ZnTe [F-43m] was studied in DFT (LDA), where its Poisson's ratio (Hill average) equals 0.296, its longitudinal speed of sound in a polycrystal equals 3.915 km/s, its transverse speed of sound in a polycrystal equals 2.109 km/s and its elastic Debye temperature equals 233.3 K. When ZnTe (F-43m) is measured, the Poisson's ratio is 0.31, the longitudinal speed of sound is 3.8 km/s (298 K) and the Debye temperature is 223 K.
Within DFT-PBE, B1 potassium fluoride (at 10 gigapascals) is found to have a Poisson's ratio (Hill average) of 0.362. In the lab, KF (Fm-3m) at ambient pressure shows a Poisson's ratio of 0.275 (isotropic average of measured elastic constants).
aluminium arsenide (uniaxial [001] strain of -1%) was studied in DFT-PBEsol, where its Poisson's ratio (Hill average) equals 0.271, its longitudinal speed of sound in a polycrystal equals 5.833 km/s, its transverse speed of sound in a polycrystal equals 3.268 km/s and its elastic Debye temperature equals 381.8 K. In experiments on unstrained AlAs (F-43m), the Poisson's ratio is 0.27 and the longitudinal speed of sound is 5.7 km/s (approximate, derived from GaAs/AlAs superlattice line frequencies with elastic model, along growth axis, Raman folded acoustic phonons). In experiments on unstrained AlAs (cubic, F-43m), the Debye temperature is 417 K (300 K).
C15 Rh2Sr was studied in DFT-PBEsol, where its Poisson's ratio (Hill average) equals 0.339, its longitudinal speed of sound in a polycrystal equals 4.587 km/s, its transverse speed of sound in a polycrystal equals 2.262 km/s and its elastic Debye temperature equals 285.8 K. Experiment gives it a Debye temperature of 250 K (cubic Laves phase C15 (MgCu2 type), ceramic, calorimetric, specific heat).